First-principles data

2H-AlP, +2% biaxial (0001) strain at constant perpendicular cell length by GFN1-xTB (tight binding) (remark: without LO-TO splitting) -> top optical phonon 344 cm-1
VGa3 [Pm-3n] by SevenNet-l3i5 (machine-learned potential) (remark: not the ground state; without LO-TO splitting) -> top optical phonon 262 cm-1
H2ZnO2, 2D sheet, strained +0.5% along both in-plane axes by r²SCAN (remark: without LO-TO splitting) -> top optical phonon 3865 cm-1
NbP [I41md], +1.5% biaxial strain in the (001) plane by PET-OMat-S (machine-learned potential) (remark: without LO-TO splitting) -> top optical phonon 359 cm-1; vs lab value: unstrained NbP (non-centrosymmetric body-centred tetragonal (NbAs type), I41md): highest zone-centre phonon 389.2 cm⁻¹ (single crystal, 300 K, polarized micro-Raman)
NiSi [F-43m], at 12 GPa by MACE-MPA-0 (machine-learned potential) (remark: without LO-TO splitting) -> top optical phonon 395 cm-1; vs lab value: NiSi (Pnma): highest zone-centre phonon 398 cm⁻¹ (film, Raman scattering at room temperature)
diamond-cubic Ge [Fd-3m] by PBEsol (remark: without LO-TO splitting) -> top optical phonon 300 cm-1; vs lab value: highest zone-centre phonon 300.5 cm⁻¹ (diamond cubic, 300 K, micro-Raman spectroscopy)
ZrTe2, 2D sheet, strained +6% along both in-plane axes by PBE (remark: without LO-TO splitting) -> top optical phonon 185 cm-1
ordered SnS0.5Se1.5 [P-6m2] by PBE+D3(BJ) (remark: without LO-TO splitting) -> top optical phonon 263 cm-1
YInSc4Al2N8 [Cm] by PET-MAD-S 1.6 (machine-learned potential) (remark: without LO-TO splitting) -> top optical phonon 675 cm-1
Fe2CoMn [P4/mmm] by PET-OMat-S (machine-learned potential) (remark: without LO-TO splitting) -> top optical phonon 249 cm-1
NaNdS2 [R-3m], +1% biaxial strain in the (0001) plane by PET-OMat-S+D3(BJ) (machine-learned potential) (remark: without LO-TO splitting) -> top optical phonon 259 cm-1
NbTaC [R3m] by SevenNet-0 (machine-learned potential) (remark: without LO-TO splitting) -> top optical phonon 564 cm-1